magnesium hafnate (space group C2/m, no. 12) / PBE (remark: doubtful) / mean electron mass: 0.50 m_e
InAlAsSb (space group Pm, no. 6) / PBE / lattice constant a: 7.589 Å / lattice constant b: 4.376 Å / lattice constant c: 7.603 Å / density: 4.723 g/cm³ / mean distance to the nearest neighbour: 2.612 Å / β of the conventional cell: 109.5 °
Mo₃CoB₃ (space group Cmcm, no. 63), Pd_Co defect, 1 out of 6 / r2SCAN / density of states within about 0.4 eV of the Fermi level: 0.435 states/eV per atom
Ag5HgSn2 (space group Pm), Cd substituting for Sn (site 1 of 2), 1 in 8 / PBEsol / density of states within about 0.4 eV of the Fermi level: 0.252 states/eV per atom
CdMnTe₂ (space group P-3m1, no. 164) / MACE-MPA-0 (machine-learned potential) / lowest optical phonon at the zone centre (negative if imaginary): 59.25 cm⁻¹
WMoS2Te2 (space group Cm) / PBE+D3(BJ) / lowest optical phonon at the zone centre (negative if imaginary): 97.15 cm⁻¹
Na₄GeO₃ (space group Cc, no. 9) / SevenNet-0 (machine-learned potential) / shear modulus (Hill average): 18.55 GPa / Young's modulus (Hill average): 46.78 GPa / highest zone-centre vibration of the computed cell: 601.7 cm⁻¹ / Poisson's ratio (Hill average): 0.261 / longitudinal speed of sound in a polycrystal: 4.504 km/s / transverse speed of sound in a polycrystal: 2.562 km/s
WNbTe4, neutral Nb-on-Te antisite (next to 2 Nb and 1 W) in a sheet, 36-atom cell, from the pure elements / SevenNet-l3i5 (machine-learned potential) / defect formation energy: 1.93 eV
sodium orthovanadate (100) surface (space group I-42m, no. 121), film thickness 7.5 Å / r2SCAN / ionization energy: 5.77 eV
HfSeS (space group P3m1, no. 156), ultrathin sheet, 2-layer / PBE+D3(BJ) / ionization energy: 5.69 eV
ordered PbTe₀.₅S₀.₅ (space group P4/mmm, no. 123), Sb_Te defect, 1 out of 8 / MACE-MPA-0 (machine-learned potential) / substitution energy: 1.03 eV
C15 Laves phase BaPd₂ (space group Fd-3m, no. 227), Pt_Pd defect, 1 out of 16 / MACE-MPA-0 (machine-learned potential) / substitution energy: -0.31 eV
Sr₂ZnBi₂ (space group Ibam, no. 72) / optB88-vdW / density of states within about 0.4 eV of the Fermi level: 0.127 states/eV per atom
HgZn₃S₂Se₂ (space group Amm2, no. 38) / LDA / energy of formation: -0.59 eV/atom
ZrTi₂N₃ (space group P-3m1, no. 164), neutral V_Zr defect, vs. pure elements, 24 atoms/cell / WC (remark: doubtful: it includes the strain energy of another functional's geometry) / defect formation energy: 3.45 eV
ordered Sn₀.₂₅Si₀.₇₅ (space group Cm, no. 8) / PBE / volume: 24.0 Å³/atom
RbInTe2 (space group I4/mcm), (101) surface, 11.3 Å film / HSE06@PBE / electron affinity: 3.06 eV
FeTi₂S₄ (001) surface (space group C2/m, no. 12), film thickness 15.2 Å / PBE (remark: doubtful) / density of states within about 0.2 eV of the Fermi level: 0.482 states/eV per atom
ordered Si₀.₅Ge₀.₅O₂ (space group Pnc2, no. 30), vanadium-for-germanium substitution, 1 out of 4 / PBE / net spin moment of the cell: 1 μB / largest spin moment on one atom: 0.968 μB
iron monoboride (001) surface (space group Pnma, no. 62), film thickness 5.9 Å / PBEsol / surface energy: 3.28 J/m2
CdZn₂O₃ (010) surface (space group Imm2, no. 44), film thickness 10.2 Å / PBE / calculated smallest direct gap: 0.816 eV
ordered Ge₀.₂₅Si₀.₇₅O₂ (space group Cmmm, no. 65), neutral V_Si defect (site 1 of 2), simulation box of 24 atoms / PBE (remark: doubtful: the moment doesn't fit the electron count, so bands are partly filled on this k-mesh) / net spin moment of the cell: 3.647 μB / largest spin moment on one atom: 0.423 μB
cubic zinc telluride / SevenNet-l3i5 (machine-learned potential) / volume: 29.6 Å³/atom; vs experiment: volume = 28.22 Å³/atom (diffraction)
Ni₃CuAl₄ (space group P4/mmm, no. 123), Li_Ni defect (site 2 of 3), 1 out of 12 / PBEsol / lattice constant a: 4.082 Å / lattice constant c: 5.809 Å / mean distance from the doped site to its 8 nearest neighbours: 2.575 Å / change in volume per atom: 0.930 %